Computed values

## KNb3O8 (space group Cmcm, No. 63)
r2SCAN+D4 results
formation energy from the elements: -2.9 eV per atom

## ilmenite-type NiTiO3
rev-vdW-DF2 results
remark: without LO-TO splitting
highest optical phonon frequency at Γ: 654 cm-1
experimental value: highest zone-centre phonon = 705 cm⁻¹ (powder, Raman spectroscopy)

## kagome-staircase Ni3V2O8
B3LYP results
net magnetic moment μ: 0.2 μB/atom

## MnPt (space group P4/mmm, No. 123)
OFR2 results
average volume per atom: 14 Å³ per atom
experimental value: volume = 13.79 Å³/atom (diffraction)